DFT results

Formula, Symmetry, System, Method, Result, observed
NbScO4, P-4m2, -, PBE, wavenumber of the lowest-lying optical phonon at the Brillouin zone centre (negative if imaginary) -147.5 1/cm, -
TaScBa2O6, P4/mmm, -, r2SCAN, wavenumber of the lowest-lying optical phonon at the Brillouin zone centre (negative if imaginary) -98.31 1/cm, -
MoS2, -, sheet, SevenNet-0+D3(BJ) (machine-learned potential), wavenumber of the lowest-lying optical phonon at the Brillouin zone centre (negative if imaginary) 224.1 1/cm, -
zincblende SiGe, -, +1.5% biaxial strain parallel to (001), PBEsol, wavenumber of the lowest-lying optical phonon at the Brillouin zone centre (negative if imaginary) 398.4 1/cm, -
δ′-NbN, P6_3/mmc, "+2% strain along the [0001] axis, no transverse cell relaxation", PET-OMAD-S (machine-learned potential), wavenumber of the lowest-lying optical phonon at the Brillouin zone centre (negative if imaginary) 179.9 1/cm, -
smithsonite (ZnCO3), -, -0.8% biaxial strain parallel to (0001), r2SCAN, wavenumber of the lowest-lying optical phonon at the Brillouin zone centre (negative if imaginary) 157.0 1/cm; one-third of the trace of the high-frequency dielectric tensor 3.235; directionally averaged long-wavelength refractive index 1.799; optical anisotropy Δn (n_e − n_o) -0.218, "unstrained ZnCO3 (R-3c): refractive index 1.7; unstrained ZnCO3 (smithsonite, R-3c): size of the birefringence 0.23 (at 589 nm)"
gamma-TiH, P4_2/mmc, -1.2% biaxial strain parallel to (001), WC, wavenumber of the lowest-lying optical phonon at the Brillouin zone centre (negative if imaginary) 194.9 1/cm, -
CaH2O2, -, "sheet, in-plane strain: -3%, biaxial", r2SCAN, wavenumber of the lowest-lying optical phonon at the Brillouin zone centre (negative if imaginary) 249.3 1/cm, -
NbHfSr2O6, I4/m, -, SevenNet-l3i5 (machine-learned potential), wavenumber of the lowest-lying optical phonon at the Brillouin zone centre (negative if imaginary) -58.54 1/cm, -
WS2, -, "sheet, uniaxially strained in-plane by +2%, normal to a shortest lattice vector", MACE-MPA-0+D3(BJ) (machine-learned potential), wavenumber of the lowest-lying optical phonon at the Brillouin zone centre (negative if imaginary) 263.4 1/cm, -
Zn3CdS2Se2, R3m, -, MACE-MPA-0 (machine-learned potential), wavenumber of the lowest-lying optical phonon at the Brillouin zone centre (negative if imaginary) 37.22 1/cm, -
InAu3, Fm-3m, -, PBEsol, wavenumber of the lowest-lying optical phonon at the Brillouin zone centre (negative if imaginary) 81.19 1/cm, -
Ni2CoW, F-43m, -, EAM (force field), wavenumber of the lowest-lying optical phonon at the Brillouin zone centre (negative if imaginary) 186.5 1/cm, -
ZnSiCl6, R-3, -, MACE-MPA-0 (machine-learned potential), wavenumber of the lowest-lying optical phonon at the Brillouin zone centre (negative if imaginary) 38.53 1/cm, -
quartz-type BPO4, P3_121, -, LDA, wavenumber of the lowest-lying optical phonon at the Brillouin zone centre (negative if imaginary) 88.77 1/cm; one-third of the trace of the high-frequency dielectric tensor 2.846; directionally averaged long-wavelength refractive index 1.687; optical anisotropy Δn (n_e − n_o) 0.018, "refractive index 1.642 (quartz type, at 589 nm, mean index); BPO4 (I-4): size of the birefringence 0.0052 (at 1014 nm); BPO4 (tetragonal I-4): electronic permittivity 2.7 (single crystal, in the basal plane, 300 K, FTIR reflectivity)"
AlInAsSb, R3m, -, PET-OMAD-S (machine-learned potential), wavenumber of the lowest-lying optical phonon at the Brillouin zone centre (negative if imaginary) 43.12 1/cm, -